As measured, Sc2O3 (Ia-3) has a volume of 11.80 Å³/atom (diffraction). Within DFT-PBE, Sc2O3 in R3m is found to have a volume of 13 Å³/atom.

In the lab, ZnCl2 (P21/c) shows a volume of 25.33 Å³/atom (diffraction). ZnCl2 in R-3m was studied in rev-vdW-DF2, where its volume equals 21 Å³/atom.

VCl in Fm-3m was studied in LDA (VWN) (remark: not the ground state), where its density of states within about 0.2 eV of the Fermi level equals 1.687 states/eV per atom, its mean Fermi velocity equals 2.505 10⁵ m/s, its spin polarisation near the Fermi level equals 79.72 % and its largest spin moment on one atom equals 2.718 μB.

In experiments on SiC (P63mc), the band gap is 3.26 eV (4H, 300 K). Within DFT (LDA), 4H-SiC is found to have a calculated band gap of 2.2 eV.

Within WC, Ta5NbRu6 in C2/m (at 6 GPa) is found to have a density of states within about 0.4 eV of the Fermi level of 0.840 states/eV per atom.

Hg6PAs3 in R-3m was studied in DFT-PBEsol, where its volume equals 26 Å³/atom.

Sn2Si3Ge5 in I-4m2 (-1.6% uniaxial strain along [110]) was studied in DFT-PBEsol, where its mean transverse strain equals 0.480 %.

Within DFT-PBEsol, ordered Ga1.5Al0.5BN3 in Cm is found to have a hole mass (harmonic mean over directions) of 0.665 m_e.

Within DFT-PBEsol, Cs3CdCl5 in I4/mcm is found to have a density of 3.664 g/cm³, a mean distance to the nearest neighbour of 2.901 Å, a lattice constant a of 9.079 Å, a lattice constant c of 15.14 Å and a mean distance from the Cd site to its 4 nearest neighbours of 2.450 Å.

Within hybrid DFT (HSE06), SbMnSe3 in C2/m is found to have a calculated band gap of 0.0 eV.

MoRu2Al in Fm-3m (at 9 GPa) was studied in PET-OMat-S (machine-learned potential) (remark: without LO-TO splitting), where its highest zone-center phonon frequency equals 322 cm-1.

Within DFT-PBE, ScInGa2O6 in R3 (+3% biaxial strain in the (0001) plane) is found to have a lattice constant a of 5.438 Å, a lattice constant c of 13.69 Å, a density of 5.616 g/cm³, a mean distance to the nearest neighbour of 2.019 Å, a shortest distance from Ga to its first shell of neighbours of 1.983 Å and a longest distance from Ga to its first shell of neighbours of 2.193 Å.

CuIn3 in Immm was studied in DFT (LDA) (remark: doubtful), where its mean Fermi velocity equals 10.76 10⁵ m/s.

La2O2Te in I4/mmm (+2% biaxial strain in the (001) plane) was studied in hybrid DFT (HSE06), where its calculated smallest direct gap equals 3.059 eV.

Within EAM (force field), CoNiCu2 in P4mm is found to have a volume of 11 Å³/atom.

Within DFT (r2SCAN), SiO2 in P6422 (-2.4% biaxial strain in the (0001) plane) (remark: doubtful) is found to have a hole mass (harmonic mean over directions) of 2.201 m_e.

Ge was studied in hybrid DFT (HSE06), where its calculated smallest direct gap equals 0.294 eV.

When Pt (Fm-3m) is measured, the C44 is 76.5 GPa (single crystal, 300 K), the Poisson's ratio is 0.39 (298 K), the longitudinal speed of sound is 3.96 km/s (298 K), the transverse speed of sound is 1730 m/s (293 K) and the Debye temperature is 240 K (calorimetric, low-temperature limit). Pt was studied in LAK, where its elastic constant C44 equals 31.71 GPa, its Poisson's ratio (Hill average) equals 0.430, its longitudinal speed of sound in a polycrystal equals 3.522 km/s, its transverse speed of sound in a polycrystal equals 1.232 km/s and its elastic Debye temperature equals 165.3 K.

Within DFT-PBEsol, Na6S5O in P3 (-1% uniaxial strain along [1-100]) is found to have a volume of 21 Å³/atom.

Ca5CdO6 in Cm (-1.5% uniaxial strain along [100]) was studied in DFT-PBEsol, where its calculated band gap equals 2.3 eV.

Li2BiNbO6 in R-3 was studied in SevenNet-l3i5 (machine-learned potential) (remark: without LO-TO splitting), where its highest zone-center phonon frequency equals 724 cm-1.

Within DFT-PBEsol, Cs2AgYF6 in Fm-3m (on the lattice of Cs2NaYF6) is found to have a mean electron effective mass of 0.46 m_e.

Mg4CdNiO6 in P2/m was studied in DFT (LDA), where its volume equals 10 Å³/atom.

Measurements on PtCo (P4/mmm) find an ordered moment of 1.7 μB (powder, for Co, neutron diffraction). Within vdW-DF-cx, L11 PtCo (remark: not the ground state) is found to have a density of states within about 0.4 eV of the Fermi level of 1.534 states/eV per atom and a largest spin moment on one atom of 1.718 μB.

Within HSEsol, ordered Hf0.25Zr0.5Ti0.25O2 in Pmm2 is found to have a calculated band gap of 3.7 eV.

Within MACE-MPA-0 (machine-learned potential), TaWMoRu in F-43m is found to have a longitudinal speed of sound in a polycrystal of 5.348 km/s, a transverse speed of sound in a polycrystal of 2.538 km/s and an elastic Debye temperature of 338.1 K.

Within DFT-PBEsol, Pb2ZrNbO6 in Fm-3m (+0.8% biaxial strain in the (001) plane) is found to have a volume of 14 Å³/atom.

Within PBE+D3(BJ), LiSiH3O3 in Pna2_1 is found to have a density of 1.766 g/cm³, a mean distance to the nearest neighbour of 1.369 Å, a lattice constant a of 10.54 Å, a lattice constant b of 6.059 Å, a lattice constant c of 5.068 Å and a mean distance from the Si site to its first shell of neighbours of 1.472 Å.

Within DFT-PBEsol, a two-dimensional structure of AgBiCl4 (+2% uniaxial strain along a shortest lattice vector) is found to have a lattice constant a of 4.050 Å, a lattice constant b of 6.974 Å, a mean distance to the nearest neighbour of 2.700 Å, a height between the outermost atoms of 3.159 Å, a shortest distance from Bi to its first shell of neighbours of 2.680 Å and a longest distance from Bi to its first shell of neighbours of 2.751 Å.

ordered Zr0.25Ti0.75S2 in C222 (-1.5% biaxial strain in the (001) plane, other dimensions held) was studied in DFT-PBE, where its calculated band gap equals 0.0 eV.

Within DFT-PBE, Y3TaO7 in Cmcm (remark: doubtful: it includes the strain energy of another functional's geometry) is found to have a formation energy of -3.4 eV/atom.

Within DFT-PBEsol, Co3Au3O8 in R32 is found to have a formation energy of -0.4 eV/atom.